Computed values

optB88-vdW run on HfSSe (P2/m, monoclinic) finished: volume = 23.8 Å³ per atom
r2SCAN run on CeHf3Si4 (Pm, monoclinic), -1% [100] uniaxial strain finished: volume = 18.3 Å³ per atom
MACE-MPA-0 (machine-learned potential) run on Mg2CdHgTe4 (Cm, monoclinic), (001) biaxial strain, ε = -0.75% finished: volume = 35.6 Å³ per atom
PET-MAD-S 1.6 (machine-learned potential) run on In7Sn (P-6m2, hexagonal) finished: volume = 26.2 Å³ per atom
PET-OMat-S (machine-learned potential) run on FeNi (Pm-3m, cubic) finished: volume = 11.4 Å³ per atom [observed: FeNi (P4/mmm): volume = 11.49 Å³/atom (diffraction)]
PBE run on W3O8 (Cmmm, orthorhombic) finished: volume = 11.7 Å³ per atom
PET-OMAD-S (machine-learned potential) run on Si2GeSn (P3m1, trigonal), -0.75% [1-100] uniaxial strain finished: volume = 23.8 Å³ per atom
PBEsol run on cubic lead titanate, Pmmm prior to relaxation finished: volume = 12.0 Å³ per atom [observed: PbTiO3 (P4mm): volume = 12.62 Å³/atom (298 K, diffraction)]